tetragonal Ca$_2$Rh$_3$NiGa$_4$ (P$\bar{4}$m2, #115), neutral gallium on the calcium site (Ga$_{Ca}$), 30-atom supercell | HSE06 | density of states within about 0.4 eV of the Fermi energy: 0.296 states/eV per atom
tetragonal Sc$_3$ZrGa$_{12}$ (P4/mmm, #123) | BEEF-vdW | density of states within about 0.4 eV of the Fermi energy: 0.369 states/eV per atom
trigonal HfCo$_2$P$_2$ (P$\bar{3}$m1, #164), neutral nitrogen in an interstitial position (N$_{i}$), 30-atom supercell | OFR2 | density of states within about 0.4 eV of the Fermi energy: 0.628 states/eV per atom
hexagonal CaNi$_4$Ga$_6$ (P$\bar{6}$m2, #187) | r2SCAN+rVV10 | density of states within about 0.4 eV of the Fermi energy: 0.376 states/eV per atom
orthorhombic In$_4$N$_2$AsSb (Pmm2, #25), neutral vacancy on the arsenic sublattice (V$_{As}$), 32-atom supercell | LDA | density of states within about 0.4 eV of the Fermi energy: 0.200 states/eV per atom
L10 FePt (P4/mmm, #123) | PBEsol | density of states within about 0.4 eV of the Fermi energy: 0.782 states/eV per atom | near-E$_F$ spin polarization: -28.94 % | maximum spin magnetic moment on a single atom: 2.925 μB [measured: ordered moment = 2.8 μB (for Fe, by neutron diffraction, on a bulk sample)]
tetragonal Y$_2$Ni$_3$ZnGe$_4$ (P$\bar{4}$m2, #115), aluminum at the zinc position (Al$_{Zn}$), 1 of 4 replaced | PBEsol | density of states within about 0.4 eV of the Fermi energy: 0.395 states/eV per atom
orthorhombic DyTi$_2$InGa$_3$ (Fmm2, #42) | EV93 | density of states within about 0.4 eV of the Fermi energy: 1.199 states/eV per atom | near-E$_F$ spin polarization: -30.91 % | maximum spin magnetic moment on a single atom: 4.640 μB
monoclinic Au$_2$Ag$_3$ (C2/m, #12) | WC | density of states within about 0.4 eV of the Fermi energy: 0.268 states/eV per atom
tetragonal TaIr$_4$Al$_5$ (P4/mmm, #123), hafnium at the tantalum position (Hf$_{Ta}$), 1 of 4 replaced | HSE06 | density of states within about 0.4 eV of the Fermi energy: 0.167 states/eV per atom
monoclinic Ta$_3$WS$_7$Se (Cm, #8), neutral nitrogen in an interstitial position (N$_{i}$), 36-atom supercell | rVV10 | density of states within about 0.4 eV of the Fermi energy: 0.446 states/eV per atom
NbCo2Cu (Fm-3m) | WC | density of states within about 0.4 eV of the Fermi energy: 0.609 states/eV per atom
Co4IrAl5 (C2/m) | PBEsol | density of states within about 0.4 eV of the Fermi energy: 0.472 states/eV per atom
rhombohedral Al$_3$B$_4$N$_6$As (R3m, #160), germanium at the boron position (Ge$_{B}$) (site 1 of 4), Ge doping level: 25% | rev-vdW-DF2 | density of states within about 0.4 eV of the Fermi energy: 0.169 states/eV per atom
cubic Ti$_6$Pt$_7$Al$_{16}$ (Fm$\bar{3}$m, #225), gallium at the aluminum position (Ga$_{Al}$) (13-fold site), 1 of 16 replaced | HSE06 | density of states within about 0.4 eV of the Fermi energy: 0.227 states/eV per atom
tetragonal Sc$_4$NiCu$_3$ (P4/mmm, #123) | r2SCAN+rVV10 | density of states within about 0.4 eV of the Fermi energy: 0.697 states/eV per atom